compound & symmetry & system & method & remark & ionization energy [eV] & experiment \\
\hline
orthorhombic GeS & Pnma & sheet, 2 layers & MS2 & - & 5.04 & GeS (orthorhombic layered, Pnma): ionisation energy 5.74 eV (XPS) \\
MgAg₂GeS₄(100) & I-4, #82 & 11.3 Å film & LDA & - & 6.26 & - \\
mercury antimonide HgSb₂ & I4₁/amd, #141 & (110)-oriented surface, 8.2 Å film & LDA & - & 4.44 & - \\
gold bismuth telluride AuBiTe & P2₁3, #198 & (001)-oriented surface, 3.4 Å film & r²SCAN & - & 4.97 & - \\
Rb₅H₃Cl₂(100) & C2/m, #12 & 6.2 Å film & HSE06 & - & 4.13 & - \\
cesium gold phosphide CsAu₂P & Cmcm, #63 & (110)-oriented surface, 8.7 Å film & PBEsol & - & 3.61 & - \\
Sr₂FeNbO₆ (strontium iron niobate) & P2₁/c, #14 & (010)-oriented surface, 11.1 Å film & PBEsol & not the ground state & 4.69 & - \\
LaPbSbO6 & P312 & (11-20) surface, 5.5 Å film & WC & - & 6.80 & - \\